First-principles data

Calculations on TiSe [R-3m] with DFT-r2SCAN yield an incompressibility of 113 GPa.
Calculations on CaClMnN [No. 59] with DFT-r2SCAN yield a net spin moment of 0.00 Bohr magnetons per atom.
With DFT-r2SCAN, we obtain for sodium thallium sulfide (NaTlS) [No. 62] an incompressibility of 31 GPa.
Calculations on AgInS2 [R-3m] with DFT-r2SCAN yield a calculated minimum direct energy gap of 0.43 eV. Experimentally, AgInS2 (chalcopyrite, I-42d) has a band gap of 1.9 eV.
With G₀W₀@r2SCAN, we obtain for Cu4Zn3Si [R-3m] (start: r²SCAN) an inelastic lifetime τ of 2 eV electrons in the G0W0 approximation of 20.6 fs, a G0W0 electron inelastic mean free path at 2 eV of 20.3 nm, a G0W0 quasiparticle lifetime of holes 2 eV below the Fermi level of 18.3 fs, an inelastic mean free path (IMFP) of 2 eV holes from G₀W₀ of 13.3 nm and a G0W0 electron inelastic mean free path at 5 eV of 4.0 nm.
With rev-vdW-DF2, we obtain for silver telluride (AgTe2) [No. 164] a density ρ of 7.57 g/cm³, a ΔE vs. competing phases of 22 meV per atom and a DOS at E_F of 0.50 per eV per atom.
Calculations on CsZnVO4·H2O [P1] with r2SCAN, static, by perturbation theory yield a maximum static SHG coefficient for parallel polarizations of 5.94 pm/V and a powder-averaged static SHG coefficient of 3.94 pm/V.
Calculations on BaNbO6RbSn [No. 186] with DFT-r2SCAN yield a density ρ of 5.86 g/cm³, a ΔE vs. competing phases of 84 meV per atom and an atomisation energy per atom of 5.48 eV/atom.
Calculations on lithium rhodium arsenide (LiRh2As) [No. 225] with DFT-r2SCAN yield a formation enthalpy of -0.57 eV/atom.
Calculations on yttrium chromium boride (YCrB4) [No. 55] with DFT-HSE06 yield a calculated VBM–CBM gap of 0.00 eV. Experimentally, it has a band gap of 0.2 eV (orthorhombic YCrB4 type, 300 K, X-ray absorption and emission spectroscopy).
Calculations on yttrium cobalt carbide (YCoC) [No. 131] (temperature: 300) with DFT-r2SCAN yield a four-phonon contribution to the total scattering rate of heat-carrying phonons at room temperature (BTE, r2SCAN) of 10.0 % and a phonon MFP at 50% of cumulative κ_L at room temperature from the Boltzmann transport equation with r2SCAN of 51.6 nm.
With DFT-r2SCAN, we obtain for Y8Si6H7Br8F21 [P1] a mean atomic volume of 17.6 Å³/atom.